Ta2TiN3 [#190] by r²SCAN → N(E) within ~0.4 eV of E_F 0.246 states/eV per atom
TiCo4Au [#216] by PBEsol+SOC (remark: doubtful) → N(E) within ~0.4 eV of E_F 1.300 states/eV per atom, maximum atom-resolved spin moment 1.383 μ_B, maximum absolute local orbital moment 0.075 μ_B
Ni3PdIn4 [Im-3m] by SCAN → N(E) within ~0.4 eV of E_F 0.450 states/eV per atom
Pd3PtAu2In6 [#71] by PBEsol → N(E) within ~0.4 eV of E_F 0.290 states/eV per atom, maximum phonon frequency at Γ (simulation cell) 158.9 1/cm, mixing energy relative to PdPtIn2 and PdAuIn2 in the Fm-3m structure -5.393 meV per atom
LaScGa2 [#65] by HSE06 → N(E) within ~0.4 eV of E_F 0.453 states/eV per atom
Mg3TaNb2N6 [#12] by rev-vdW-DF2 → N(E) within ~0.4 eV of E_F 0.336 states/eV per atom
Pb7Ge9 [#156], at the lattice parameters of Sn7Ge9 by r²SCAN+rVV10 → N(E) within ~0.4 eV of E_F 0.208 states/eV per atom
In4AuSb2As3 [#44] by r²SCAN+D3(BJ) → N(E) within ~0.4 eV of E_F 0.401 states/eV per atom
Ti2TaMoNb2C6 [#5], (001) plane strained biaxially by -1% by HSE06 → N(E) within ~0.4 eV of E_F 0.249 states/eV per atom, energy difference ΔE with respect to the unstrained lattice 4.523 meV per atom, mean in-plane stress (negative in compression) -7.014 GPa
Co5In3 [Im-3m] by HSE06 → N(E) within ~0.4 eV of E_F 0.287 states/eV per atom, spin polarization near E_F -36.56 %, maximum atom-resolved spin moment 2.114 μ_B
Sn3STe2Se3 [#1] by rVV10 → N(E) within ~0.4 eV of E_F 0.382 states/eV per atom, maximum phonon frequency at Γ (simulation cell) 240.6 1/cm, mixing energy relative to Sn3SSe5 and Sn3STe5 in the R3 structure 15.16 meV per atom
Ag2InSnSb2 [#8] by r²SCAN (remark: doubtful: the k-mesh, or the interpolation on it, may be too coarse) → N(E) within ~0.4 eV of E_F 0.396 states/eV per atom, maximum phonon frequency at Γ (simulation cell) 144.3 1/cm
L12 Ni3Co [#221] by HSE12 → N(E) within ~0.4 eV of E_F 0.374 states/eV per atom, spin polarization near E_F -43.15 %, maximum atom-resolved spin moment 2.208 μ_B [experiment: Ni3Co (alloy, Fm-3m): ordered moment 1.9 μB (for Co, neutron diffuse scattering)]
Be5NbO6 [#12] by HSE06 (remark: doubtful: a missing or small moment may come from starting with too little spin, or none) → N(E) within ~0.4 eV of E_F 0.215 states/eV per atom
ZrWSn2Se4S4 [#2] by PBEsol → N(E) within ~0.4 eV of E_F 0.435 states/eV per atom, Hill-averaged shear modulus G_H 19.55 GPa, Young's modulus (Voigt–Reuss–Hill average) 48.72 GPa, maximum phonon frequency at Γ (simulation cell) 333.5 1/cm, Poisson's ratio (Hill) 0.246, speed of sound (longitudinal, polycrystalline) 3.246 km/s
Y3ScC2 [R-3m] by r²SCAN → N(E) within ~0.4 eV of E_F 0.702 states/eV per atom, maximum phonon frequency at Γ (simulation cell) 526.8 1/cm, mixing energy relative to Y2C and Sc2C in the R-3m structure 20.05 meV per atom